Calculated properties

SrC2 (strontium acetylide) (No. 2) (on the lattice of CaC2) was studied in DFT-r2SCAN, where its theoretical smallest direct gap equals 2.487 eV. C4MoSiTi2 (No. 12) was studied in DFT-PBEsol, where its bulk modulus equals 282 GPa. Within r2SCAN+D3(BJ), PtS6V2 (No. 12) (-2% uniaxial strain along [010]) is found to have a lattice constant a of 11.72 Å, a lattice constant b of 3.006 Å, a lattice constant c of 9.675 Å, a density of 5.267 g/cm³, a mean distance to the nearest neighbour of 2.341 Å and a shortest distance from V to its first shell of neighbours of 2.346 Å. FeV (No. 123) was studied in DFT-PBEsol, where its volume equals 11.7 Å³/atom. Experimentally, FeV (Pm-3m) has a volume of 12.32 Å³/atom (diffraction). Co2PdPt (No. 129) was studied in DFT (LDA), where its net magnetic moment equals 1.05 μB/atom. Within DFT-PBEsol, ordered In0.6Ga0.4Sb (No. 119) is found to have a volume of 32.2 Å³/atom. Within DFT-r2SCAN, HfO6TaY (No. 163) is found to have a shear modulus (Hill average) of 79.13 GPa, a Young's modulus (Hill average) of 204.5 GPa, an elastic constant C11 of 331.8 GPa, an elastic constant C12 of 153.8 GPa and an elastic constant C13 of 107.3 GPa. Within HSE12s, B6As5Sb (Cm) (+2% biaxial strain in the (001) plane) is found to have a theoretical band gap of 1.21 eV. B2CSe (I-42d) was studied in SevenNet-0 (machine-learned potential), where its bulk modulus equals 172 GPa. Within TM, ZnSiP2 (Pna21) (remark: doubtful: it includes the strain energy of another functional's geometry) is found to have a formation energy of -0.25 eV/atom. In the lab, ZnSiP2 (I-42d) shows a formation enthalpy of -123.9 kJ/mol. Within DFT-HSE06, ordered BaZn0.5Mg0.5 (No. 44) is found to have a theoretical band gap of 0.00 eV. Ru4Ti3 (No. 139) was studied in DFT-PBEsol, where its density of states within about 0.2 eV of the Fermi level equals 1.027 states/eV per atom. Hf4ScTl5 (No. 123) was studied in PET-OMat-S (machine-learned potential), where its lowest optical phonon at the zone centre (negative if imaginary) equals 27.22 cm⁻¹. La3Lu2O9Y (No. 156) was studied in DFT-HSE06, where its volume equals 14.7 Å³/atom. Within DFT-r2SCAN, Au2CaGa2Sr (No. 164) (-2% uniaxial strain along [0001]) is found to have an energy relative to the unstrained cell of 1.285 meV/atom and a uniaxial stress, positive in tension of -0.732 GPa. FeNi8Pt3 (No. 10) (-3% biaxial strain in the (100) plane) was studied in EAM (force field), where its energy relative to the unstrained cell equals 17.06 meV/atom and its mean in-plane stress, positive in tension equals -8.184 GPa. Within DFT-HSE06, Pb4Se5Sn (No. 166) is found to have a theoretical smallest direct gap of 0.521 eV. Within DFT-PBEsol, Ge2Lu2O5 (No. 164) is found to have a theoretical smallest direct gap of 0.713 eV. CsPSr (No. 129) was studied in mBEEF, where its mean electron effective mass equals 0.41 m_e. Within rVV10, C22H18O2 (No. 2) (at 1 GPa) (remark: doubtful) is found to have a hole mass (harmonic mean over directions) of 3.372 m_e. Ga4HgInSe8 (No. 111) (+1% biaxial strain in the (001) plane, other dimensions held) was studied in DFT-r2SCAN, where its theoretical band gap equals 0.00 eV. Within DFT-r2SCAN, CuO8S2Sc (No. 12) is found to have a volume of 14.1 Å³/atom. BiNb4Pb4Sb3 (No. 107) was studied in TM, where its density of states within about 0.4 eV of the Fermi level equals 0.428 states/eV per atom. NiZn7 (No. 225) (-3.6% biaxial strain in the (111) plane) was studied in DFT-r2SCAN, where its density of states within about 0.2 eV of the Fermi level equals 0.273 states/eV per atom, its energy relative to the unstrained cell equals 26.91 meV/atom and its mean in-plane stress, positive in tension equals -8.508 GPa.